Task: estimate the PBEsol result for ordered Si₀.₅Ge₀.₃₇₅Sn₀.₁₂₅ (Cm, monoclinic).
Answer: calculated band gap 0.00 eV

Q: What does r2SCAN give for Rb₂K₃AgO₂Te (Pmm2, orthorhombic) ((100) plane strained biaxially by +2%)?
A: The lattice constant a is 5.313 Å, the lattice constant b is 5.634 Å, the lattice constant c is 9.779 Å, the density is 3.152 g/cm³, the mean distance to the nearest neighbour is 2.617 Å and the shortest distance from K to its first shell of neighbours is 2.676 Å.

Task: estimate the MACE-MPA-0 (machine-learned potential) result for SrHfCu4Al2 (P-6m2).
Answer: bulk modulus 68 GPa

Task: estimate the rVV10 result for 2Ha-TaSe₂ (-1.6% [1-100] uniaxial strain).
Answer: volume 22.9 Å³ per atom
Experimentally, unstrained TaSe2 (P63/mmc) has a volume of 21.58 Å³/atom (diffraction).

Q: What does WC give for TiHfSb (I4/mmm, tetragonal) (remark: doubtful: it includes the strain energy of another functional's geometry)?
A: The energy of formation is -0.42 eV per atom.

Q: What does LDA give for ordered K₀.₇₅Rb₀.₂₅I (Cmmm, orthorhombic)?
A: The hole mass (harmonic mean over directions) is 1.012 m_e.

Q: What does LDA give for cubic GaAs?
A: The calculated band gap is 0.25 eV.
Experimentally, it has a band gap of 1.42 eV (sphalerite, 298 K).

Q: What does LDA give for anti-CdCl2-type Y₂C?
A: The lowest optical phonon at the zone centre (negative if imaginary) is 137.7 cm⁻¹.